Calculations on Al3NPSb (#8) (ε_[100] = +0.5%, uniaxial) with DFT-PBEsol yield an electronic density of states near the Fermi level (within about 0.2 eV) of 0.179 states/eV per atom, a strain energy per atom of 0.200 meV per atom and a longitudinal stress in uniaxial tension (+) or compression (−) of 0.691 GPa.
Calculations on anticotunnite Na2S with DFT-PBEsol yield a theoretical density of 2.056 g cm⁻³, a mean nearest-neighbour distance of 2.771 Å, an a-axis lattice constant of 7.072 Å, a cell length b of 4.277 Å, a c of 8.336 Å and a shortest interatomic distance involving Na of 2.725 Å. Experiment gives Na2S (cubic, Fm-3m) a density of 1.856 g/cm³ (287 K).
Calculations on spinel Al2MgS4 (+0.5% (001) biaxial strain) with DFT-PBE yield a mean atomic volume of 19.4 A^3/atom. Experiment gives unstrained Al2MgS4 (Pnma) a volume of 19.10 Å³/atom (diffraction).
With DFT-PBE, we obtain for B2 CdSc a C44 of 57.13 GPa, a Hill-averaged Poisson ratio of 0.296, a speed of sound (longitudinal, polycrystalline) of 4.315 km s⁻¹, an aggregate shear-wave velocity VS of 2.322 km s⁻¹ and a Debye temperature ΘD from the average sound velocity of 274.3 K.
With rigid-ion Morse (force field), we obtain for cubic ZrO2 (Fm-3m) (remark: without LO-TO splitting) an ω_max(Γ) of 714 cm-1. In the lab, ZrO2 (monoclinic, P21/c) shows a highest zone-centre phonon of 753 cm⁻¹ (powder, Raman spectroscopy).
With LDA (VWN), we obtain for CrNi3 (R-3m) (-3.6% biaxial strain in the (0001) plane) a magnetization M of 0.00 μB/atom.
Calculations on antifluorite Mg2Ge (#225) (in the Mg2Si lattice) with DFT-r2SCAN yield a VRH shear modulus G of 51.64 GPa, a Young's modulus E in the Hill approximation of 120.3 GPa, a C11 of 129.8 GPa, a C12 of 24.81 GPa and a C44 of 51.08 GPa. As measured, unstrained Mg2Ge (Fm-3m) has a shear modulus of 46.9 GPa (single crystal, isotropic average of measured single-crystal elastic constants), a C11 of 117.9 GPa (sound velocities), a C12 of 23 GPa and a C44 of 46.5 GPa (sound velocities).
With PET-MAD-S 1.6 (machine-learned potential), we obtain for ilmenite TiCdO3 a mean atomic volume of 11.8 A^3/atom. Measurements on TiCdO3 (R-3) find a volume of 11.85 Å³/atom (diffraction).
With DFT-r2SCAN, we obtain for LaB2 (#191) (remark: without LO-TO splitting) an ω_max(Γ) of 603 cm-1.
Calculations on Al3GaN4 (#6) (ε_[100] = -1%, uniaxial) with DFT-PBE yield a directionally averaged hole effective mass (harmonic mean) of 0.667 mₑ, a strain energy per atom of 1.156 meV per atom and a longitudinal stress in uniaxial tension (+) or compression (−) of -3.265 GPa.
Calculations on HfTaC2 (P4/mmm) (on the lattice of TiTaC2) with TPSS yield an electronic density of states near the Fermi level (within about 0.2 eV) of 0.249 states/eV per atom and an average Fermi velocity of 8.392 10⁵ m/s.
Calculations on InGaO3 (#12) with DFT-r2SCAN (remark: doubtful) yield a directionally averaged hole effective mass (harmonic mean) of 0.849 mₑ.
Calculations on PdCoMn2 (#123) with DFT-PBE yield a mean atomic volume of 13.5 A^3/atom.
Calculations on IrCoSi2 (P21) (+2.4% uniaxial strain along [001]) with DFT-PBE yield a mean atomic volume of 12.4 A^3/atom.
With PBE0, we obtain for Al4TeSeS2 (#156) a theoretical band gap of 1.64 eV.
With DFT-PBEsol, we obtain for clinocervantite (SbO2) an average electron effective mass of 0.78 mₑ.
With DFT-r2SCAN, we obtain for t-HfO2 (remark: without LO-TO splitting) an ω_max(Γ) of 676 cm-1. When HfO2 (P21/c) is measured, the highest zone-centre phonon is 773 cm⁻¹ (Raman scattering).
With PW91, we obtain for RhCu3 (#166) (in the Ru3Rh lattice) an electronic density of states near the Fermi level (within about 0.2 eV) of 0.758 states/eV per atom and an average Fermi velocity of 3.996 10⁵ m/s.
With r2SCAN+rVV10, we obtain for WSeTe (#164) (remark: doubtful: it includes the strain energy of another functional's geometry) a formation enthalpy of -0.28 eV/atom.
Calculations on AlNi2Ti2P (#160) (in the Ti2Pt2AlP lattice) with r2SCANh yield a theoretical band gap of 0.90 eV.
With DFT (LDA), we obtain for HgCd2F6 (#71) (-2% (100) biaxial strain) a distance from Cd to its farthest first-shell neighbor of 2.327 Å and an out-of-plane strain normal to (100) of 2.695 %.
Calculations on AlAgLi2 (#225) with RPBE yield a bulk modulus of 42 GPa.
With WC, we obtain for ZnMg3O4 (#65) a bulk modulus of 161 GPa.
With DFT-PBE, we obtain for PdCoGeSi (#25) a formation enthalpy of -0.28 eV/atom.
With DFT (LDA), we obtain for Ga3AlN2P2 (Cm) (-2.4% uniaxial strain along [010], other dimensions held) an electronic density of states near the Fermi level (within about 0.2 eV) of 0.048 states/eV per atom, a strain energy per atom of 6.346 meV per atom and a longitudinal stress in uniaxial tension (+) or compression (−) of -5.554 GPa.
Calculations on Ni2YB2C (#139) (at 15 GPa) with SevenNet-0 (machine-learned potential) yield a mean atomic volume of 10.2 A^3/atom.
With DFT-PBEsol, we obtain for GaInCu2O4 (#164) (ε_[1-100] = +1.2%, uniaxial) a mean ε_trans of -0.315 %.
With HSE06@PBE, we obtain for pyrite-type HAlO2 (relaxed from Pa-3) a theoretical band gap of 7.33 eV.
Calculations on Sn3S5Se (#156) with PBE+D3(BJ) yield a mean atomic volume of 23.0 A^3/atom.
With MACE-MPA-0 (machine-learned potential), we obtain for LuHfNO2 (Pmma) (remark: without LO-TO splitting) an ω_max(Γ) of 989 cm-1.
Calculations on C15 Mn2Zr with SevenNet-0 (machine-learned potential) yield a speed of sound (longitudinal, polycrystalline) of 5.045 km s⁻¹, an aggregate shear-wave velocity VS of 1.477 km s⁻¹ and a Debye temperature ΘD from the average sound velocity of 205.5 K.
Calculations on InAlN2 (#10) (P2/m chemical order, 67% hetero-pairs) with PBEsol+D3 (remark: doubtful: it includes the strain energy of another functional's geometry) yield an energy measured from that of the Pm ordering with an unlike-pair fraction of 44% of 122.8 meV per atom.